Simulation summary

| Crystal | Symmetry | Functional | Formation energy [eV/atom] | measured |
|---|---|---|---|---|
| hexagonal Pd2Si | P-62m, No. 189 | DFT (PBEsol) | -0.77 | formation enthalpy = -0.828 eV/atom (298 K) |
| sillenite Bi12TiO20 | - | revPBE+D3 | -1.38 | - |
| hexagonal Sc5Pb3 | P63/mcm, No. 193 | MS2 | -0.55 | formation enthalpy = -490.4 kJ/mol, or -0.6353 eV/atom (high-temperature direct synthesis calorimetry) |
| orthorhombic Ba3Tb2P4S16 | Pbcn, No. 60 | BEEF-vdW | -1.24 | - |
| beta-pyrochlore RbOs2O6 | - | r2SCAN+rVV10, corrected for spin-orbit coupling | -1.37 | - |
| orthorhombic CaBr2 | - | revPBE | -2.02 | formation enthalpy = -682.8 kJ/mol |
| hexagonal Pd2Ge | P-62m, No. 189 | B3LYP | -0.54 | - |
| tetragonal K2Ce(PO4)2 | I41/amd, No. 141 | MS2 | -2.64 | - |
| monoclinic InBr3 | C2/m, No. 12 | HSE06 hybrid DFT | -0.98 | formation enthalpy = -428.9 kJ/mol (298 K) |
| tetragonal HgF | I4/mmm, No. 139 | SCAN | -1.32 | formation enthalpy = -1.26 eV/atom (298 K) |
| half-Heusler GdPdBi | - | HSE06, corrected for spin-orbit coupling | -1.09 | - |
| monoclinic Li2MoO3(TeO3) | P21/c, No. 14 | vdW-DF-cx | -1.88 | - |
| orthorhombic LiGaO2 | Pna21, No. 33 | DFT (PBEsol) | -2.07 | - |
| triclinic AgPd(IO3)3 | P-1, No. 2 | MS2 | -0.33 | - |
| hexagonal Zn2Mo3O8 | P63mc, No. 186 | DFT (PBEsol) | -1.88 | - |
| rhombohedral Cr2O3 | R-3c, No. 167 | r2SCAN meta-GGA | -2.45 | formation enthalpy = -1134.7 kJ/mol, or -2.3521 eV/atom (corundum, 298 K) |